DFT results

At the optB88-vdW level, Ag (at 4 GPa) shows an atomic volume of 17.5 Å³ per atom. When Ag (Fm-3m) at ambient pressure is measured, the volume is 17.05 Å³/atom (293 K, diffraction).

According to HSEsol, GaP has a computed direct gap E$_{g}$,dir of 2.800 eV. In experiments on it, the smallest direct gap is 2.77 eV (E0 transition).

According to DFT (PBE), Ti$_{4}$C$_{3}$N (R-3m) has a ΔH$_{f}$ of -1.16 eV atom⁻¹.

At the r²SCAN+D3(BJ) level, WMoS2Se2 (P3m1) (-3% biaxial strain in the (0001) plane) shows an E$_{strained}$ − E$_{unstrained}$ of 30.42 meV per atom and an average of the two in-plane principal stresses (tension taken as positive) of -8.919 GPa.

According to DFT (PBEsol), Co$_{2}$PtAl (Pmmm) ((100) in-plane biaxial strain of +0.8%) has a lattice parameter along the a axis of 2.642 Å, a lattice parameter b of 3.625 Å, a c-axis lattice parameter of 5.172 Å, a mass per unit volume of 11.40 g/cc, an average nearest-neighbor distance of 2.524 Å and a minimum distance from Co to its nearest neighbors of 2.475 Å.

At the HSEsol level, Na$_{3}$V$_{6}$N$_{11}$ (P4bm) (at 10 GPa) shows a computed direct gap E$_{g}$,dir of 1.216 eV.

At the LAK level, LaLuAl$_{2}$O$_{6}$ (P4/mmm) (at 6 GPa) shows a computed direct gap E$_{g}$,dir of 4.111 eV.

According to DFT (PBE), Sr$_{2}$HfSnO$_{6}$ (P4/mmm) (at 6 GPa) has a computed direct gap E$_{g}$,dir of 3.001 eV.